{"formula": "SrPb(CO3)2", "sg": "R3m", "xc": "r2SCAN", "formation energy [eV/atom]": -1.95}
{"formula": "Bi2ZnPdO6", "sg": "C2/c, #15", "xc": "HSE06", "calculated least direct gap [eV]": 1.92, "calculated band gap with spin-orbit coupling [eV]": 1.73}
{"formula": "Li2MgGa", "sg": "F-43m, #216", "xc": "r2SCAN", "least plasma energy over polarisations [eV]": 6.42, "share of sunlight that a flat surface absorbs [%]": 32, "plasmonic quality −ε1/ε2 at 250 nm": 1.72, "reflectance at 250 nm [%]": 69, "transmittance of daylight through a film 10 nm thick [%]": 39}
{"formula": "CaCd2As2", "sg": "P-3m1, #164", "xc": "r2SCAN+rVV10", "density [g/cm³]": 5.78, "energy above competing phases [meV/atom]": -87, "cohesive energy [eV/atom]": 2.94, "expt.": "density = 5.74 g/cm³ (CaAl2Si2 type, X-ray density, X-ray diffraction)"}
{"formula": "Ca2Sn5Sb", "sg": "P4/mmm, #123", "xc": "r2SCAN", "share of sunlight that a flat surface absorbs [%]": 18, "plasmonic quality −ε1/ε2 at 532 nm": 2.06, "reflectance at 532 nm [%]": 84, "transmittance of daylight through a film 10 nm thick [%]": 19, "contrast of the reflectance between polarisations at 532 nm [points]": 2, "ratio of the second-greatest to the greatest of the three principal plasma energies": 0.71}
{"formula": "Ni6GaTe2", "sg": "I4mm, #107", "xc": "r2SCAN", "volume [Å³/atom]": 14.4}
{"formula": "1T-TaSe2", "sg": "P-3m1, #164", "xc": "r2SCAN", "volume [Å³/atom]": 23.2, "expt.": "TaSe2 (P63/mmc): volume = 21.75 Å³/atom (diffraction)"}
{"formula": "P2O5", "sg": "Fdd2", "xc": "r2SCAN+rVV10", "volume [Å³/atom]": 12.3, "expt.": "volume = 12.45 Å³/atom (diffraction)"}
{"formula": "NaMgCl3", "sg": "R-3", "xc": "time-dependent LDA", "main peak of electron energy loss by TDDFT [eV]": 19.2}
{"formula": "LiSrSb", "sg": "P63/mmc", "xc": "r2SCAN+rVV10", "density [g/cm³]": 4.31, "energy above competing phases [meV/atom]": 10, "cohesive energy [eV/atom]": 3.25}
{"formula": "FeInO3", "sg": "R3m, #160", "xc": "r2SCAN", "calculated least direct gap [eV]": 1.33}
{"formula": "NaAuH3", "sg": "C2/m", "xc": "r2SCAN", "calculated band gap [eV]": 0.25}
{"formula": "Ac2PdPt", "sg": "Amm2, #38", "xc": "r2SCAN", "magnetic moment [μB/atom]": 0.00}
{"formula": "HgHfO3", "sg": "R-3c, #167", "xc": "r2SCAN", "calculated band gap [eV]": 1.84}
{"formula": "Zr2P3Se", "sg": "P4mm, #99", "xc": "r2SCAN+rVV10", "highest plasma frequency of any direction [eV]": 5.76, "difference between the highest and the lowest plasma frequency [eV]": 4.39}
{"formula": "L12 La3In", "sg": "Pm-3m", "xc": "r2SCAN", "remark": "the magnetic order is undecided", "magnetic moment [μB/atom]": 0.24}